Computed values

PET-OMAD-S (machine-learned potential) predicts that Ge₃Hf₃N₈ in R3, no. 146 has a lowest ω_opt(Γ) (< 0 if imaginary) of 59.08 cm⁻¹. HSE06 hybrid DFT predicts that Sc₂GaAlO₆ in P6̄m2, no. 187 has a theoretical minimum direct band gap of 5.159 eV. r2SCAN meta-GGA predicts that Cu2O in Pn-3m has a νH of 0.472, a polycrystalline longitudinal elastic wave velocity vl of 4.698 km s⁻¹, a vt (polycrystal) of 1.087 km s⁻¹ and a ΘD (elastic) of 158.3 K. As measured, it has a Poisson's ratio of 0.453 (Cu2O type, 293 K, Hill average from single-crystal elastic constants, ultrasonic pulse), a longitudinal speed of sound of 4.5 km/s (single crystal) and a Debye temperature of 188 K (cuprite, 298 K). DFT-LDA predicts that CuHg₃ in Fm3̄m, no. 225 has a density of electronic states g(E) within roughly 0.2 eV on either side of the Fermi level of 0.307 states/eV per atom, a ⟨vF⟩ of 10.72 10⁵ m/s and an energy relative to the Pm3̄m phase of 29.83 meV per atom. PET-OMAD-S (machine-learned potential) gives LuLa₄Sc₃Si₄ in C2/m, no. 12 (uniaxially strained by +1% along [001]) a total energy per atom referenced to zero strain of 0.651 meV per atom and a uniaxial stress (tension positive) of 0.835 GPa. DFT (PBEsol) predicts that TiCo₂Al in P4/mmm, no. 123 has an average volume per atom of 12.0 Å³/atom. DFT (PBEsol) predicts that LuGaO₃ in P3m1, no. 156 (biaxially strained by -3.6% in the (0001) plane, cell otherwise fixed) (remark: doubtful) has a theoretical minimum direct band gap of 2.013 eV. DFT (PBEsol) gives InAlAsBi in Pmm2, no. 25 (shear strain of +2.4% between the [010] and [001] directions) a mean nearest-neighbor separation of 2.607 angstrom, a minimum first-shell distance around Bi of 2.703 angstrom and a maximum distance from Bi to its first-shell neighbors of 2.845 angstrom. GLLB-SC gives Cd3ZnSe4 in P3m1 (+1.5% shear strain between [11-20] and [1-100]) an electron band mass of 0.10 m₀. SCAN predicts that Si₅C₃Ge₂ in R3m, no. 160 has a density of electronic states g(E) within roughly 0.2 eV on either side of the Fermi level of 0.206 states/eV per atom. DFT (PBEsol) gives LaSi2TaO8 in I-4m2 a lowest ω_opt(Γ) (< 0 if imaginary) of 88.93 cm⁻¹. GW (G0W0 from PBE) gives AlN in Fm3̄m, no. 225 a theoretical minimum direct band gap of 7.426 eV. In the lab, AlN (F-43m) shows a smallest direct gap of 5.93 eV (film, spectroscopic ellipsometry). CHGNet 0.3.0 (machine-learned potential) predicts that Y₂V₂O₃S₃ in P4̄m2, no. 115 has an average volume per atom of 17.9 Å³/atom. PBEsol+D3(BJ) predicts that ZnIn₂SiO₆ in P6̄m2, no. 187 has a ΔEf of -1.80 eV atom⁻¹. DFT (PBEsol) gives W6RhPt in P4/mmm (-1% biaxial strain in the (001) plane) a density of electronic states g(E) within roughly 0.2 eV on either side of the Fermi level of 0.855 states/eV per atom, a total energy per atom referenced to zero strain of 2.921 meV per atom and a mean in-plane stress σ∥ (positive = tensile) of -3.249 GPa. PBE+D3(BJ) gives AuInI₄ in C2/m, no. 12 (under 4 GPa) a maximum distance from I to its first-shell neighbors of 3.002 angstrom and a volume change of -13.15 %. PBEsol+D3 gives CdZnSeTe in Pm (-2% biaxial strain in the (001) plane) a theoretical energy band gap of 0.60 eV. DFT (PBEsol) predicts that an isolated sheet of WReSe₄ has a lowest ω_opt(Γ) (< 0 if imaginary) of 100.1 cm⁻¹. DFT-LDA gives CaPbRu₂O₆ in I4̄2m, no. 121 (cell parameters taken from SrPbRu₂O₆) a total magnetic moment per atom of 0.17 Bohr magnetons per atom. rSCAN gives GaInN₂ in P3m1, no. 156 (remark: doubtful: it includes the strain energy of another functional's geometry) a ΔEf of -0.28 eV atom⁻¹. DFT (PBEsol) gives HfTi₃O₈ in Cm, no. 8 (under biaxial strain of +1.2% in the (010) plane) a theoretical energy band gap of 2.89 eV. GW (G0W0 from PBE) predicts that InBN₂ in P3m1, no. 156 has a theoretical minimum direct band gap of 1.622 eV. r2SCAN meta-GGA predicts that antifluorite Mg₂Ge in Fm3̄m, no. 225 has an average volume per atom of 21.6 Å³/atom. DFT (PBE) predicts that HfZrO₄ in Cmmm, no. 65 (shear strain of +4.5% between the [100] and [010] directions) has a total (electronic + ionic) dielectric constant of 34.2. Experiment gives Hf0.5Zr0.5O2 (alloy, Pca21) a static permittivity of 33.66 (at 100 kHz, 12 nm ALD ferroelectric film between TiN electrodes, annealed at 500 °C, from butterfly-shaped voltage sweep, capacitance-voltage).